First-principles data

Calculations on gallium-II [I-43d] (-0.8% uniaxial strain along [111]) with r²SCAN yield a volume of 17.8 Å³ per atom. Measurements on unstrained Ga (Cmcm) find a volume of 18.68 Å³/atom (257 K, diffraction). With PBE, we obtain for sphalerite zinc selenide (-0.5% biaxial strain in the (001) plane) a volume of 23.4 Å³ per atom. In the lab, unstrained ZnSe (F-43m) shows a volume of 22.55 Å³/atom (diffraction). With PBE+D3, we obtain for CdHgPF [P-6m2] a volume of 21.8 Å³ per atom. Calculations on Cu2HOI [Pnma] with SevenNet-l3i5 (machine-learned potential) (remark: doubtful: it relaxed to a cell whose proportions differ from the given one's by over 8%) yield a volume of 18.0 Å³ per atom.